Computed values

Formula; Space group; System; Functional; Remark; Result; experiment
tetragonal LaMn₂Al₂; I4/mmm, no. 139; -; r²SCAN; -; net moment 0.00 μB/atom; -
hexagonal LaCuAl; P6̄2m, no. 189; (101̄1) surface; r2SCAN+rVV10; -; work function 3.22 eV; -
trigonal Cr₂UO₆; P3̄1m, no. 162; (112̄2) surface; r²SCAN; -; surface energy 1.50 J/m2; -
orthorhombic K₃BaNb₂Mo₂O₁₂; Fdd2, no. 43; -; r²SCAN; -; net moment 0.00 μB/atom; -
cubic CrNb₁₂O₁₂; Im3̄m, no. 229; -; r²SCAN; -; "density 7.36 g/cm³; energy above competing phases 143 meV/atom; cohesive energy 6.58 eV/atom; states at Fermi level 0.39 per eV per atom"; -
orthorhombic Pr₂Cd₃Sb₄; Cmcm, no. 63; -; a learned potential, harmonic, on a structure that the potential relaxed and DFT didn't; -; "lowest optical phonon at Γ (negative if imaginary) by a learned potential -21 cm⁻¹; highest phonon at Γ without the LO shift by a learned potential 153 cm⁻¹; lowest phonon among the waves that double the cell (negative if imaginary) by a learned potential -17 cm⁻¹; most imaginary phonon (negative, or 0 if there is none) by a learned potential -21 cm⁻¹; top of the phonon spectrum by a learned potential 153 cm⁻¹"; -
AlSeF7; Cc; -; r²SCAN; -; calculated band gap 5.95 eV; -
rhombohedral Ra₅Pb₂Te₄; R3̄m, no. 166; -; r²SCAN; -; net moment 0.00 μB/atom; -
monoclinic Ca₂AlAsO₆; P2₁/c, no. 14; -; HSEsol; -; energy of formation -2.67 eV/atom; -
monoclinic Na₂SnOsO₆; C2/m, no. 12; -; r²SCAN; the magnetic order is undecided; "largest atomic moment 0.21 μB; magnetisation 0.05 T; size of the spin polarisation at Fermi level 58 %"; -
FeSbO4; I41md; -; r2SCAN+U; -; "gain of a non-collinear order over the lowest collinear one 0.0 meV per magnetic atom; gain of a non-collinear order with the crystal held 0.0 meV per magnetic atom; gain of a non-coplanar order over the lowest flat or collinear one 0.0 meV per magnetic atom; gain of the lowest order found, collinear or not, over the try's own 0.0 meV per magnetic atom; net moment per magnetic atom with spins free to turn 0.00 μB; magnetisation with spins free to turn 0.00 T"; -
monoclinic TiO₂; C2/c, no. 15; -; r²SCAN; -; volume 16.1 Å³/atom; TiO2 (P42/mnm): volume 10.38 Å³/atom (diffraction)